Calculated properties

compound; space group; system; method; remark; result; experiment
CaZr2Ir2; I4/mmm; (110) surface; r²SCAN; -; surface energy per unit area 1.24 J/m2; -
Y3Al5O12 garnet; -; -; HSE06; -; formation energy -3.42 eV/atom; formation enthalpy -7177 kJ/mol (298 K, calorimetry)
B2 TiOs(110); -; -; r²SCAN; on (110), next to Os and Ti; DFT-r2SCAN energy of side-by-side H2O dissociation products -3.03 eV; -
intermetallic FePd3; I4/mmm, #139; neutral iron monovacancy (V_Fe); r²SCAN; -; M_tot(with vacancy) − M_tot(pristine) -3.13 μ_B; -
scandium copper silicide (ScCu2Si2); I4/mmm, #139; (103) slab; RPBE; on (103), next to Cu, Sc and Si; RPBE energy of N2 fragments coadsorbed on neighboring sites -0.15 eV; -
KV3O7; Pmmn; -; r²SCAN; -; formation energy -2.57 eV/atom; -
Ba3Si6O12N2; P-3, #147; -; r²SCAN; -; "shear modulus μ 47 GPa; Young's modulus 118 GPa"; -
magnesium nickel oxide (Mg2Ni3O8); C2/m, #12; -; r2SCAN+U; -; theoretical smallest direct gap 1.50 eV; -
Sc2CS; P63/mmc, #194; -; r2SCAN+rVV10; -; formation energy -1.58 eV/atom; -
Nd5Ta2O12; C2/m; -; r²SCAN; -; "volumetric mass density 7.50 g/cm3; energy above the convex hull of competing phases 32 meV per atom; D(EF) 0.08 per eV per atom"; -
indium nitride (InN); -; nonmagnetic calculation; r2SCAN+rVV10; -; theoretical smallest direct gap 0.06 eV; InN (P63mc): band gap 0.68 eV (300 K, direct)
6H-SiC; P63mc; -; HSE06; -; theoretical VBM–CBM gap 2.92 eV; band gap 3.0 eV (6H, UV-Vis-NIR transmission)